{"formula": "monoclinic Ge2Si4Sn", "sg": "C2", "xc": "r²SCAN", "unit-cell edge length a [Å]": 5.654, "b-axis length [Å]": 39.84, "cell length c [Å]": 3.996}
{"formula": "trigonal Cr2Mo3N8W3", "sg": "P3m1", "case": "carbon on the nitrogen site (site 8 of 8), dopant: C, 4.17%", "xc": "r²SCAN", "unit-cell edge length a [Å]": 2.820, "cell length c [Å]": 22.30, "average distance from the dopant site to its 6 nearest neighbors [Å]": 2.079, "per-atom volume change ΔV/V0 [%]": 0.103}
{"formula": "stibioclaudetite (AsO3Sb)", "sg": "P21/c", "case": "zinc on the antimony site, substituted fraction x = 1/8", "xc": "r2SCAN+D3(BJ)", "unit-cell edge length a [Å]": 4.605, "b-axis length [Å]": 12.94, "cell length c [Å]": 6.693, "average distance from the dopant site to its 3 nearest neighbors [Å]": 1.885, "per-atom volume change ΔV/V0 [%]": -0.516}
{"formula": "orthorhombic C2I3N2Rb", "sg": "Pmmn", "case": "tellurium on the iodine site (1-fold site), substituted fraction x = 1/12", "xc": "r²SCAN", "unit-cell edge length a [Å]": 6.964, "b-axis length [Å]": 16.18, "cell length c [Å]": 4.446, "mean dopant–nearest-neighbour distance [Å]": 2.068, "per-atom volume change ΔV/V0 [%]": 0.112}
{"formula": "monoclinic HgTe2Zn", "sg": "P2", "case": "lithium on the zinc site (site 2 of 2), substituted fraction x = 1/6", "xc": "r²SCAN", "unit-cell edge length a [Å]": 6.328, "b-axis length [Å]": 6.330, "cell length c [Å]": 10.01, "average distance from the dopant site to its 4 nearest neighbors [Å]": 2.695, "per-atom volume change ΔV/V0 [%]": -0.048}
{"formula": "tetragonal Ca2P3Pd2Pt2", "sg": "I-4m2", "xc": "r²SCAN", "unit-cell edge length a [Å]": 4.112, "cell length c [Å]": 19.00}
{"formula": "BGO (Bi4Ge3O12)", "case": "magnesium on the germanium site, substituted fraction x = 1/6", "xc": "r²SCAN", "unit-cell edge length a [Å]": 10.52, "average distance from the dopant site to its 4 nearest neighbors [Å]": 1.952, "per-atom volume change ΔV/V0 [%]": -0.718}
{"formula": "trigonal AlAs3Ga5N3", "sg": "P31m", "xc": "r²SCAN", "unit-cell edge length a [Å]": 6.177, "cell length c [Å]": 5.994}
{"formula": "cubic NiRhScZn", "sg": "F-43m", "case": "cobalt on the nickel site, substituted fraction x = 1/8", "xc": "r²SCAN", "unit-cell edge length a [Å]": 6.084, "average distance from the dopant site to its 8 nearest neighbors [Å]": 2.617, "per-atom volume change ΔV/V0 [%]": -0.263}
{"formula": "Ce3Pt3Bi4", "sg": "I-43d", "xc": "GGA-PBEsol", "unit-cell edge length a [Å]": 9.908, "expt.": "a = 10.051 Å (cubic Y3Sb4Au3 type, XRD)"}
{"formula": "rock-salt InAs", "sg": "Fm-3m", "case": "Re substituting for In, 1 in 16", "xc": "GGA-PBEsol", "unit-cell edge length a [Å]": 5.641, "average distance from the dopant site to its 6 nearest neighbors [Å]": 2.524, "per-atom volume change ΔV/V0 [%]": -0.798}
{"formula": "cubic MoNb2W", "sg": "F-43m", "xc": "r²SCAN", "unit-cell edge length a [Å]": 6.441, "crystal density [g/cm3]": 11.57, "average nearest-neighbor distance ⟨dNN⟩ [Å]": 2.789, "separation of the closest pair of atoms [Å]": 2.789}
{"formula": "Mg4ScRh5", "sg": "P4/mmm", "xc": "r²SCAN", "unit-cell edge length a [Å]": 3.126, "cell length c [Å]": 15.47, "crystal density [g/cm3]": 7.216, "average nearest-neighbor distance ⟨dNN⟩ [Å]": 2.686, "separation of the closest pair of atoms [Å]": 2.663}
{"formula": "orthorhombic O3SnZn", "sg": "Pnc2", "xc": "HSE", "unit-cell edge length a [Å]": 5.400, "b-axis length [Å]": 7.787, "cell length c [Å]": 5.244, "crystal density [g/cm3]": 6.992, "average nearest-neighbor distance ⟨dNN⟩ [Å]": 2.045, "separation of the closest pair of atoms [Å]": 2.023}
{"formula": "rhombohedral Ag4Al3", "sg": "R3m", "xc": "r²SCAN", "unit-cell edge length a [Å]": 2.920, "cell length c [Å]": 47.21}
{"formula": "tetragonal EuKNaNbO5", "sg": "P4/nmm", "case": "tungsten on the niobium site, substituted fraction x = 1/4", "xc": "GGA-PBEsol", "unit-cell edge length a [Å]": 5.684, "cell length c [Å]": 8.166, "average distance from the dopant site to its 5 nearest neighbors [Å]": 1.863, "per-atom volume change ΔV/V0 [%]": 0.556}
{"formula": "LaSeO3F", "sg": "P21/m", "xc": "HSE", "unit-cell edge length a [Å]": 4.695, "b-axis length [Å]": 7.396, "cell length c [Å]": 6.828, "crystal density [g/cm3]": 4.017, "average nearest-neighbor distance ⟨dNN⟩ [Å]": 1.903, "conventional-cell β [degrees]": 96.55}
{"formula": "monoclinic NiO4V", "sg": "C2/c", "xc": "r²SCAN", "unit-cell edge length a [Å]": 5.500, "b-axis length [Å]": 8.078, "cell length c [Å]": 5.972, "crystal density [g/cm3]": 4.354, "average nearest-neighbor distance ⟨dNN⟩ [Å]": 1.736, "conventional-cell β [degrees]": 93.42}
{"formula": "orthorhombic Hf4N2Si", "sg": "Cmcm", "case": "germanium on the silicon site, substituted fraction x = 1/4", "xc": "r²SCAN", "unit-cell edge length a [Å]": 3.377, "b-axis length [Å]": 10.82, "cell length c [Å]": 11.29, "average distance from the dopant site to its 6 nearest neighbors [Å]": 2.673, "per-atom volume change ΔV/V0 [%]": 0.406}
{"formula": "15R-CSi", "sg": "R3m", "case": "lithium on the silicon site (site 3 of 5), substituted fraction x = 1/35", "xc": "r²SCAN", "unit-cell edge length a [Å]": 3.086, "cell length c [Å]": 37.86, "average distance from the dopant site to its 4 nearest neighbors [Å]": 2.095, "per-atom volume change ΔV/V0 [%]": 0.726}
{"formula": "CuFeBr2I2", "sg": "P1", "xc": "HSE", "unit-cell edge length a [Å]": 6.304, "b-axis length [Å]": 6.342, "cell length c [Å]": 6.949}
{"formula": "orthorhombic CoNiSi4", "sg": "Pmmn", "xc": "r²SCAN", "unit-cell edge length a [Å]": 3.763, "b-axis length [Å]": 5.337, "cell length c [Å]": 7.550}
{"formula": "In3Ti4", "case": "film with its surfaces parallel to the (0001) planes, thickness ≈ 12 Å, indexed as {0001} in the underlying hexagonal cell", "xc": "GGA-PBEsol", "unit-cell edge length a [Å]": 7.943, "average nearest-neighbor distance ⟨dNN⟩ [Å]": 2.818, "vertical height h between the lowest and highest atoms [Å]": 9.839}
{"formula": "MgCoAs", "sg": "Pnma", "xc": "GGA-PBEsol", "unit-cell edge length a [Å]": 6.395, "b-axis length [Å]": 3.934, "cell length c [Å]": 6.827}
{"formula": "orthorhombic Cd5S4Se2Zn", "sg": "Pmm2", "case": "indium on the cadmium site (next to 2 S and 2 Se), substituted fraction x = 1/20", "xc": "r²SCAN", "unit-cell edge length a [Å]": 4.155, "b-axis length [Å]": 12.55, "cell length c [Å]": 5.901, "average distance from the dopant site to its 4 nearest neighbors [Å]": 2.586, "per-atom volume change ΔV/V0 [%]": 0.830}
{"formula": "chalcopyrite AgInTe2", "case": "antimony on the silver site, substituted fraction x = 1/8", "xc": "r²SCAN", "unit-cell edge length a [Å]": 6.622, "cell length c [Å]": 12.87, "average distance from the dopant site to its 4 nearest neighbors [Å]": 3.024, "per-atom volume change ΔV/V0 [%]": 3.438}
{"formula": "monoclinic MoSe10Ta4", "sg": "Cm", "case": "antimony on the tantalum site (site 3 of 4), substituted fraction x = 1/12", "xc": "r2SCAN+D3(BJ)", "unit-cell edge length a [Å]": 5.994, "b-axis length [Å]": 3.434, "cell length c [Å]": 32.30, "per-atom volume change ΔV/V0 [%]": 2.001}
{"formula": "tetragonal GeO2Sn", "sg": "P4/nmm", "case": "aluminum on the tin site, substituted fraction x = 1/8", "xc": "r2SCAN+rVV10", "unit-cell edge length a [Å]": 3.658, "cell length c [Å]": 9.044, "average distance from the dopant site to its 4 nearest neighbors [Å]": 1.876, "per-atom volume change ΔV/V0 [%]": -1.665}
{"formula": "monoclinic C5Ta2WZr2", "sg": "Cm", "case": "hafnium on the zirconium site (site 2 of 2), substituted fraction x = 1/6", "xc": "r²SCAN", "unit-cell edge length a [Å]": 5.544, "b-axis length [Å]": 3.202, "cell length c [Å]": 13.19, "average distance from the dopant site to its 6 nearest neighbors [Å]": 2.306, "per-atom volume change ΔV/V0 [%]": -0.289}
{"formula": "hexagonal BaPd6Si4", "sg": "P-6m2", "case": "arsenic on the silicon site (8-fold site), substituted fraction x = 1/12", "xc": "r²SCAN", "unit-cell edge length a [Å]": 7.117, "cell length c [Å]": 4.090, "average distance from the dopant site to its 8 nearest neighbors [Å]": 2.689, "per-atom volume change ΔV/V0 [%]": 0.699}
{"formula": "beta1-Cu3Al", "sg": "Fm-3m", "case": "Bi substituting for Al, 25% Bi", "xc": "r²SCAN", "unit-cell edge length a [Å]": 5.926, "average distance from the dopant site to its 8 nearest neighbors [Å]": 2.706, "per-atom volume change ΔV/V0 [%]": 7.628}
{"formula": "tetragonal Au2Lu2Sn", "sg": "P42/mnm", "xc": "r²SCAN", "unit-cell edge length a [Å]": 7.751, "cell length c [Å]": 7.332, "crystal density [g/cm3]": 13.01, "average nearest-neighbor distance ⟨dNN⟩ [Å]": 2.894, "separation of the closest pair of atoms [Å]": 2.822}